With DFT (PBE), we obtain for CoRu<sub>2</sub>Ni in P-6m2, no. 187 a D<sub>calc</sub> of 10.69 g/cm³, a mean nearest-neighbour distance of 2.545 Å, a length of lattice vector a of 2.643 Å, a c lattice constant of 8.211 Å and a mean bond length between the Co site and its 12 nearest neighbours of 2.588 Å.

Calculations on B2SbAs in P-4m2 with DFT (PBE) yield a D<sub>calc</sub> of 5.641 g/cm³, a mean nearest-neighbour distance of 2.158 Å, a length of lattice vector a of 3.563 Å, a c lattice constant of 5.061 Å and a mean bond length between the B site and its 4 nearest neighbours of 2.187 Å.

Calculations on GaSn in R-3m, no. 166 with DFT (PBE) yield a D<sub>calc</sub> of 6.481 g/cm³, a mean nearest-neighbour distance of 3.173 Å, a length of lattice vector a of 3.320 Å, a c lattice constant of 15.17 Å and a minimum Sn–neighbor distance d<sub>min</sub> of 3.173 Å.

With DFT (PBEsol), we obtain for PbMn4SeTe4 in R3m a D<sub>calc</sub> of 5.407 g/cm³, a mean nearest-neighbour distance of 2.670 Å, a length of lattice vector a of 4.349 Å, a c lattice constant of 57.18 Å and a mean bond length between the Mn site and its 4 nearest neighbours of 2.655 Å.

Calculations on AgW in Pm-3m, no. 221 with DFT (PBE) yield a D<sub>calc</sub> of 14.59 g/cm³, a mean nearest-neighbour distance of 2.784 Å, a length of lattice vector a of 3.214 Å and a mean bond length between the Ag site and its 8 nearest neighbours of 2.784 Å.

Calculations on TlCl in Fm-3m with DFT (PBE) yield a D<sub>calc</sub> of 5.752 g/cm³, a mean nearest-neighbour distance of 3.259 Å, a length of lattice vector a of 6.518 Å and a mean bond length between the Cl site and its 6 nearest neighbours of 3.259 Å. In the lab, it shows a density of 6.37 g/cm³ (NaCl structure). In the lab, TlCl (Fm-3m) shows a = 6.3 Å (film).

With r2SCAN meta-GGA, we obtain for AlGa₆InSb₈ in F4̄3m (+1% biaxial strain in the (110) plane) a D<sub>calc</sub> of 5.281 g/cm³, a mean nearest-neighbour distance of 2.678 Å, a shortest center-to-vertex distance in the In coordination polyhedron of 2.781 Å, a distance from indium to the furthest atom in its first coordination sphere of 2.789 Å and a lattice strain perpendicular to the (110) planes of -0.541 %.

Calculations on WTeO6 in P21/c with DFT (PBEsol) yield a D<sub>calc</sub> of 6.857 g/cm³, a mean nearest-neighbour distance of 1.900 Å, a length of lattice vector a of 5.108 Å, a b lattice parameter of 5.262 Å, a c lattice constant of 8.943 Å and a β (conventional cell) of 124.8 °.

With DFT (PBE), we obtain for α-beryllia a D<sub>calc</sub> of 2.966 g/cm³, a mean nearest-neighbour distance of 1.655 Å, a length of lattice vector a of 2.711 Å, a c lattice constant of 4.402 Å and a minimum Be–neighbor distance d<sub>min</sub> of 1.655 Å. When it is measured, the density is 3.01 g/cm³ (wurtzite, X-ray density) and a = 2.698, c = 4.377 Å (alpha, 298 K).

With DFT (PBEsol), we obtain for CsNaSn<sub>2</sub>Cl<sub>6</sub> in P4/mmm, no. 123 a D<sub>calc</sub> of 3.060 g/cm³, a mean nearest-neighbour distance of 2.949 Å, a length of lattice vector a of 5.475 Å, a c lattice constant of 10.97 Å and a mean bond length between the Na site and its 12 nearest neighbours of 3.806 Å.

Calculations on MgFeTe<sub>2</sub> in P-4m2, no. 115 with DFT (PBEsol) (remark: not the ground state) yield a D<sub>calc</sub> of 4.622 g/cm³, a mean nearest-neighbour distance of 2.653 Å, a length of lattice vector a of 4.403 Å, a c lattice constant of 6.216 Å and a mean bond length between the Fe site and its 4 nearest neighbours of 2.608 Å.

Calculations on LiGaS2 in P21 with DFT (PBEsol) yield a D<sub>calc</sub> of 2.878 g/cm³, a mean nearest-neighbour distance of 2.282 Å, a length of lattice vector a of 6.542 Å, a b lattice parameter of 6.192 Å, a c lattice constant of 8.020 Å and a β (conventional cell) of 90.05 °. As measured, LiGaS2 (Pna21) has a density of 2.94 g/cm³ (calculated X-ray density).